* Li2AgAsSeS3 (Cm), +1.2% biaxial strain in the (100) plane: hybrid DFT (HSE06) volume 22.1 Å³ per atom
* HfTaGe (P4/nmm): OFR2 volume 17.9 Å³ per atom
* NaBiS2 (I41/amd): DFT (PBEsol) volume 22.9 Å³ per atom
* inverse Heusler Mn2CoGe (F-43m): DFT (PBEsol) (remark: doubtful) volume 11.3 Å³ per atom
* Wadsley–Roth Nb12WO33, -0.5% biaxial strain in the (100) plane: hybrid DFT (HSE06) volume 13.7 Å³ per atom
* CuPdNi2Al2 (Amm2): MACE-MPA-0 (machine-learned potential) volume 12.7 Å³ per atom
* Hf2TiSiO8 (P2/m), at 9 GPa: DFT (r2SCAN) volume 10.4 Å³ per atom
* C12H20CoN2O12 (C2/m), at 1 GPa: rVV10 volume 8.8 Å³ per atom [experiment: C12H20CoN2O12 (C2/m) at ambient pressure: volume = 9.18 Å³/atom (293 K, diffraction)]